DFT results

| Crystal | Symmetry | System | Method | Remark | Result | expt. |
|---|---|---|---|---|---|---|
| cadmium dibromide | P3m1, #156 | - | HSE06+D3(BJ) | - | average volume per atom 28.0 Å³/atom | - |
| InRuSc₂ | P4/mmm, #123 | at 1.5 GPa | r2SCAN | - | lattice parameter a 3.287 Å; c 7.060 Å; density 6.659 g/cm³; average nearest-neighbor distance 2.846 Å | InRuSc2 (P4/mmm) at ambient pressure: a = 3.303, c = 7.052 Å (293 K, diffraction) |
| SSc₂ | P6₃/mmc, #194 | at the lattice parameters of Sc₂Se | r2SCAN | - | average nearest-neighbor distance 2.690 Å; mean distance d_avg of the 6 nearest atoms from the S site 2.690 Å | - |
| Al₂GaInP₂Sb₂ | P2, #3 | - | HSE06 | - | computed Eg (direct) 0.949 eV | - |
| AgIn₂Sn | Cm, #8 | - | PET-OMAD-S (machine-learned potential) | - | GH 4.59 GPa; Young's modulus (Voigt–Reuss–Hill average) 13.38 GPa; isotropic Poisson ratio (VRH) 0.458; longitudinal wave speed cL in a polycrystal 2.676 km/s; transverse acoustic velocity vT in polycrystalline form 0.749 km/s; Debye temperature from elastic constants 89.25 K | - |
| RbHS | Cmcm | at 3 GPa, started as Cmcm | r2SCAN | - | lowest zone-centre optic mode frequency (negative when imaginary) 53.85 1/cm; average high-frequency dielectric constant 3.058; n∞ (orientational average) 1.749 | - |
| Br₆CdCs₂Sr | Fm-3m, #225 | - | HSE06 | - | computed Eg (direct) 4.256 eV | - |
| Si4GeSn3 | P2 | +2.4% uniaxial strain along [001] | PET-MAD-S 1.6 (machine-learned potential) | - | lowest zone-centre optic mode frequency (negative when imaginary) 62.26 1/cm | - |
| 3C-SiC | F-43m | +1% biaxial strain in the (110) plane | AM05 | - | average volume per atom 10.5 Å³/atom | unstrained SiC (F-43m): volume = 10.35 Å³/atom (diffraction) |
| AlCuLiSc | F-43m, #216 | at the lattice parameters of LiScAuAl | PBEsol | - | near-Fermi-level density of states (DOS, window half-width ≈ 0.2 eV) 0.178 states/eV per atom; mean carrier speed at the Fermi energy 3.131 10⁵ m/s | - |
| CHgNiRh₂ | P4/mmm, #123 | - | MACE-MPA-0 (machine-learned potential) | - | bulk modulus B0 206 GPa | - |
| yttrium monoaluminate | R-3c, #167 | (0001)-plane biaxial strain: -1.2% | PET-MAD-S 1.6 (machine-learned potential) | - | average volume per atom 9.9 Å³/atom | unstrained YAlO3 (P63/mmc): volume = 12.34 Å³/atom (diffraction) |
| Cd₃HgTe₄ | Amm2, #38 | - | r2SCAN | without LO-TO splitting | highest phonon wavenumber at q = 0 (without LO–TO splitting) 143 1/cm | - |
| LaInTe2 | Amm2 | - | PBEsol | - | GH 31.60 GPa; Young's modulus (Voigt–Reuss–Hill average) 79.09 GPa; isotropic Poisson ratio (VRH) 0.251; longitudinal wave speed cL in a polycrystal 3.678 km/s; transverse acoustic velocity vT in polycrystalline form 2.119 km/s; Debye temperature from elastic constants 225.4 K | - |
| AsGa₂In₃Sb₄ | R3m, #160 | - | PET-MAD-S 1.6 (machine-learned potential) | - | GH 24.29 GPa; Young's modulus (Voigt–Reuss–Hill average) 62.06 GPa; elastic stiffness coefficient c11 82.29 GPa; elastic stiffness coefficient c12 29.03 GPa; elastic stiffness coefficient c13 25.79 GPa; elastic stiffness coefficient c33 93.05 GPa | - |
| Al₅AsSb₄ | R3m, #160 | under +1.5% shear between [0001] and [11-20] | r2SCAN | - | total energy per atom referenced to zero strain 0.598 meV atom⁻¹; τ 0.454 GPa | - |
| Al2GeTe | I-42d | +0.75% shear strain between [100] and [001] | PBEsol | - | lowest zone-centre optic mode frequency (negative when imaginary) 65.89 1/cm | - |
| Ba₂Li₂S₄SeZr | C2/m, #12 | - | PET-OMat-S (machine-learned potential) | - | bulk modulus B0 40 GPa | - |
| B8 baria | - | [1-100] axis strained uniaxially by -2.4% | PBEsol | without LO-TO splitting | highest phonon wavenumber at q = 0 (without LO–TO splitting) 431 1/cm | unstrained BaO (Fm-3m): highest zone-centre phonon = 146 cm⁻¹ (infrared TO mode) |
| GeNi₂Si₅Sr₂ | Amm2, #38 | at 4 GPa | MACE-MPA-0 (machine-learned potential) | - | average volume per atom 17.1 Å³/atom | - |
| As₃Ga₂In₂P | P3m1, #156 | [0001] axis strained uniaxially by +3.6% | r2SCAN | - | lattice parameter a 4.085 Å; c 14.11 Å; density 5.086 g/cm³; average nearest-neighbor distance 2.522 Å; minimum first-shell coordination distance d_min of Ga 2.478 Å; distance from Ga to its farthest first-shell neighbor 2.508 Å | - |
| O₁₂SiSn₅ | Cm, #8 | - | PBEsol | - | average volume per atom 16.0 Å³/atom | - |
| AgAu₃ | Pmm2, #25 | at 3 GPa | PBEsol | without LO-TO splitting | highest phonon wavenumber at q = 0 (without LO–TO splitting) 168 1/cm | - |
| Ba₂FO₃Sc | P4/nmm, #129 | - | HSE06 | - | computed Eg (direct) 5.250 eV | - |